According to GGA-PBE, NaPO3 (space group R-3c, No. 167) (+1.5% biaxial strain parallel to (0001)) has a V/N of 14.9 Å³ per atom. In the lab, unstrained NaPO3 (P21/c) shows a volume of 13.12 Å³/atom (diffraction). At the AM05 level, LiNbF3 (space group P63/mmc, No. 194) shows a calculated energy band gap of 0.00 eV. According to GGA-PBE, CdSnSTe (space group R3m, No. 160) (lattice parameters set to PbSnSTe values) has a mean nearest-neighbor separation of 2.841 Å and an average of the 6 shortest interatomic distances from the Cd site of 3.111 Å. At the r²SCAN level, SnGe (space group F-43m, No. 216) (remark: without LO-TO splitting) shows a highest phonon wavenumber at q = 0 (without LO–TO splitting) of 236 1/cm. According to HSE, SnHfO4 (space group Cmmm, No. 65) has a calculated Eg (direct) of 4.101 eV. According to GGA-PBEsol, L12 NbRu3 (space group Pm-3m) (at 5 GPa) has a lowest optical phonon frequency at Γ (imaginary shown as negative) of 149.7 1/cm. At the PET-MAD-S 1.6 (machine-learned potential) level, Cu4SbAs (space group P4mm, No. 99) shows an E_form of 0.04 eV atom⁻¹. According to AM05, Cu3PS3 (space group R3c) has a calculated energy band gap of 1.16 eV. According to DFT-LDA, GeSi5N8 (space group R-3m, No. 166) (-3% equibiaxial strain in (0001), other strain components zero) has a calculated energy band gap of 2.63 eV. According to GGA-PBE, GaAl2P3 (space group P3m1, No. 156) has a unit-cell edge length a of 3.893 Å, a lattice parameter c of 9.534 Å, a density ρ of 2.874 g/cm3 and a mean nearest-neighbor separation of 2.382 Å. According to r²SCAN, AlCo (space group C2/m) has a near-Fermi-level density of states (DOS, window half-width ≈ 0.2 eV) of 0.716 states/eV per atom, a spin polarisation in the vicinity of the Fermi level of -45.92 % and a maximum local spin moment of 1.298 Bohr magnetons. According to rev-vdW-DF2, ReMo3S8 (space group P-6m2, No. 187) has a near-Fermi-level density of states (DOS, window half-width ≈ 0.4 eV) of 0.268 states/eV per atom.